Calculated properties

DFT-r2SCAN predicts that a (021) slab of GaBa2N (Cmcm) has a work function of 2.06 eV.

r²SCAN+rVV10 gives the (010) surface of ZrAsSe (Immm) a work function of 5.04 eV.

DFT-r2SCAN gives a (0001) slab of Fe9Sc2Ho (R-3m) a work function of 3.17 eV.

DFT-r2SCAN gives the (102) surface of Ba5Sn3 (I4/mcm) a work function of 2.49 eV.

DFT-r2SCAN gives a (131) slab of Ni5Si (Cmmm) a work function of 5.00 eV.

DFT-r2SCAN gives a (10-12) slab of Pd2ZrP2 (P-3m1) a work function of 4.64 eV.

DFT-PBEsol gives a (111) slab of In2RhLi (Fm-3m) a work function of 3.61 eV.

DFT-r2SCAN predicts that a (010) slab of AuEr2 (Pnma) has a work function of 3.41 eV.

DFT-r2SCAN gives the (100) surface of Ta5NbC4 (C2/m) a work function of 4.36 eV.

DFT-r2SCAN predicts that a (11-21) slab of Pt2Pd3La (P6/mmm) has a work function of 4.33 eV.

DFT-r2SCAN predicts that the (120) surface of Pt5In2 (Cccm) has a work function of 4.99 eV.

vdW-DF-cx gives the (041) surface of Sr3Ir (Cmcm) a work function of 2.76 eV.

DFT (LDA) predicts that the (100) surface of Pt2Ge5 (C2/c) has a work function of 4.72 eV.

DFT-r2SCAN gives a (21-30) slab of Al3IrNb2 (P63/mmc) a work function of 4.00 eV.

DFT-r2SCAN predicts that the (110) surface of Nb8Re (I4/mmm) has a work function of 4.58 eV.

r²SCAN+rVV10 predicts that a (210) slab of BiIn2Se (P4/mmm) has a work function of 4.34 eV.

DFT-r2SCAN gives a (112) slab of GaCu2Ca2 (Immm) a work function of 3.21 eV.

DFT-r2SCAN gives a (041) slab of Rh5Ac7 (Cmcm) a work function of 2.46 eV.

DFT-r2SCAN gives the (001) surface of LuAg2 (I4/mmm) a work function of 4.42 eV.

DFT-r2SCAN predicts that a (10-1) slab of Y6As5Se (C2/m) has a work function of 3.37 eV.

DFT-r2SCAN predicts that a (101) slab of Rh3CaSi2 (Imma) has a work function of 4.39 eV.

DFT-r2SCAN gives a (001) slab of Be4V (I4/mmm) a work function of 4.91 eV.

DFT-r2SCAN predicts that the (010) surface of Sc5Sn (Cmcm) has a work function of 3.60 eV.

DFT-r2SCAN gives a (111) slab of metallic rhodium (Rh) a work function of 5.14 eV. As measured, it has a work function of 5.46 eV (single crystal, (111) face, recommended value from a review of measurements).

DFT-r2SCAN gives a (211) slab of Al4FeTh (Pmma) a work function of 4.09 eV.

DFT-r2SCAN predicts that a (010) slab of PbAuPd (Cmcm) has a work function of 3.80 eV.

RPBE gives the (010) surface of Pd3Sn2Sb (Cmcm) a work function of 4.19 eV.

DFT-r2SCAN predicts that a (210) slab of ZnAc (Pm-3m) has a work function of 3.09 eV.

DFT-r2SCAN predicts that a (211) slab of CuIrSc (Imma) has a work function of 4.02 eV.

DFT-PBEsol gives a (0001) slab of Co3Y2Si (R-3m) (ISPIN = 1) a work function of 2.67 eV.

DFT-r2SCAN predicts that a (001) slab of Pd3NbTa2 (Pmma) has a work function of 4.62 eV.

DFT-r2SCAN predicts that a (31-2) slab of Th5C4F (C2/m) has a work function of 2.16 eV.